CuNbO3 [C2/m], -3% biaxial strain in the (100) plane / DFT (PBEsol) / calculated bandgap 1.18 eV; vs lab value: unstrained CuNbO3 (monoclinic, C2/m): band gap 2.0 eV
Cu3In3SeS5 [P31m] / SOGGA / calculated bandgap 0.00 eV
Cu3Sn [P6_3/mmc], -1.5% biaxial strain in the (11-20) plane / LDA (VWN) / calculated bandgap 0.00 eV; vs lab value: unstrained Cu3Sn (Cmcm): band gap 0 eV (metallic, no gap)
TaPtAl [F-43m] / DFT (PBEsol) / calculated bandgap 0.58 eV
2H-tungsten(IV) telluride, +1.6% uniaxial strain along [0001], other dimensions held / DFT-LDA / calculated bandgap 0.77 eV; vs lab value: WTe2 (6-layer polytype, Pmn21): band gap 0.03 eV (film, doped, 2 layers, 10 K, ARPES)
CoCu4Sn [F-43m] / DFT-LDA (remark: not the ground state) / calculated bandgap 0.00 eV
ScTiFeRe3 [R3m] / PBEsol+DMFT / calculated bandgap 0.00 eV
YLuZnIn [I4/mmm] / rVV10 / calculated bandgap 0.00 eV
Ba3CaTe4 [Cmmm] / r2SCAN0 / calculated bandgap 3.16 eV
RuAu3 [Pm-3m], on the lattice of RuPt3 / HSE06 hybrid DFT / calculated bandgap 0.00 eV
BiPTe2I2 [Pm] / r2SCAN0 / calculated bandgap 1.78 eV
Tl2Se5 [I4/m] / PBEsol+D3(BJ) / calculated bandgap 0.81 eV
dititanium nitride [R-3m], on the lattice of Mo2N / DFT-LDA / calculated bandgap 0.00 eV
BeSO4 [I-4] / HSE06 hybrid DFT / calculated bandgap 8.99 eV
LuYTa2O8 [P2], on the lattice of LaYTa2O8 / HSE06 hybrid DFT / calculated bandgap 5.81 eV
InB4N5 [Imm2] / HISS+SOC / calculated bandgap 3.84 eV
TiSnS3Se [Pm], at 8 GPa / rVV10 / calculated bandgap 0.00 eV
Ba3SSe2 [Immm], on the lattice of Sr3SSe2 / HSE06 hybrid DFT / calculated bandgap 2.39 eV
3R-gallium monoselenide, +2% uniaxial strain along [1-100] / DD-r2SCANH / calculated bandgap 1.98 eV; vs lab value: unstrained GaSe (R3m): band gap 2.1 eV (Photoluminescence)
Sn3GeSi6 [R3m], +2.25% shear strain between [0001] and [11-20] / HSE06 hybrid DFT / calculated bandgap 0.42 eV
chalcopyrite cadmium germanium diphosphide [I-42d], -1.5% uniaxial strain along [001], other dimensions held / HSE06 hybrid DFT / calculated bandgap 1.76 eV; vs lab value: CdGeP2 (chalcopyrite, I-42d): band gap 1.72 eV (300 K, direct, undoped)
magnesium boronitride [P6_3/mmc], +1% biaxial strain in the (11-20) plane / HSE06 hybrid DFT / calculated bandgap 2.59 eV
rhombohedral germanium(II) telluride, -1% uniaxial strain along [1-100] / HSE06 hybrid DFT / calculated bandgap 0.63 eV; vs lab value: unstrained GeTe (R3m): optical gap 0.5 eV
MgHgS2 [C2/m] / GW (G0W0@PBEsol) / calculated bandgap 2.76 eV